crystal & space group & functional & shear modulus [GPa] & E [GPa] & measured \\
\hline
orthorhombic Zr3PbC & No. 63 & DFT (r2SCAN) & 70 & 177 & - \\
monoclinic Ca2NiGe2 & No. 12 & DFT-PBEsol & 38 & 96 & - \\
tetragonal MoGeSi & No. 107 & DFT (r2SCAN) & 173 & 401 & - \\
tetragonal SrRh4As3 & No. 123 & DFT (r2SCAN) & 49 & 129 & - \\
tetragonal ordered Hg0.25Zn0.75Se & No. 121 & r2SCAN+rVV10 & 24 & 65 & - \\
NbSbO5 & C2/c & DFT (r2SCAN) & 101 & 259 & - \\
rhombohedral Sr2Mg7 & No. 166 & DFT (r2SCAN) & 21 & 51 & - \\
LaFeRhSi2 & I-4m2 & DFT (r2SCAN) & 68 & 170 & - \\
KPtSb2 & R3m & r2SCAN+rVV10 & 13 & 35 & - \\
cubic Pa15SbN16 & No. 229 & DFT-PBEsol & 80 & 213 & - \\
triclinic Ba5In5O12 & No. 2 & DFT (r2SCAN) & 41 & 108 & - \\
tetragonal Fe3Ni & No. 123 & DFT (r2SCAN) & 82 & 214 & - \\
monoclinic In7CrAs8S32 & No. 5 & r2SCAN+rVV10 & 11 & 29 & - \\
Ag6ScF12 & R-3 & r2SCAN+rVV10 & 14 & 40 & - \\
Dy4Ni3Ir & Pmm2 & DFT (r2SCAN) & 25 & 70 & - \\
tetragonal Ba2HfTiO6 & No. 99 & r2SCAN+rVV10 & 105 & 258 & - \\
trigonal Zr2TiC3 & No. 164 & DFT (r2SCAN) & 172 & 416 & - \\
orthorhombic NbW3Mo2 & No. 74 & DFT (r2SCAN) & 129 & 336 & - \\
tetragonal Pd5SiSb & No. 123 & DFT (r2SCAN) & 52 & 142 & - \\
monoclinic Ag2GaTe3 & No. 9 & DFT (r2SCAN) & 10 & 28 & - \\
orthorhombic YNi2Ga5 & No. 71 & DFT-PBEsol & 52 & 134 & - \\
orthorhombic Na2CdCl4 & No. 55 & DFT (r2SCAN) & 12 & 32 & - \\
monoclinic Sn5S7 & No. 12 & r2SCAN+rVV10 & 22 & 56 & - \\
cubic CaAcTl2 & No. 225 & DFT (r2SCAN) & 14 & 37 & - \\
Cu3Au-type La3In & No. 221 & DFT-PBEsol & 21 & 54 & - \\
orthorhombic Pd4Cu3Sb & No. 51 & r2SCAN+rVV10 & 46 & 126 & - \\
tetragonal Ta2CN & No. 123 & DFT (r2SCAN) & 189 & 481 & - \\
orthorhombic Lu2Te3 & No. 70 & DFT (r2SCAN) & 25 & 62 & - \\
monoclinic Lu2Si2O7 & No. 12 & DFT (r2SCAN) & 70 & 184 & Young's modulus 198 GPa (beta (type C), ceramic, 300 K, nanoindentation) \\
Sb4Te2SeS3 & Pmc21 & r2SCAN+rVV10 & 16 & 41 & - \\
orthorhombic Rb2Hg3Te4 & No. 60 & r2SCAN+rVV10 & 9 & 24 & - \\
rhombohedral InZr4Te8 & No. 166 & r2SCAN+rVV10 & 20 & 48 & - \\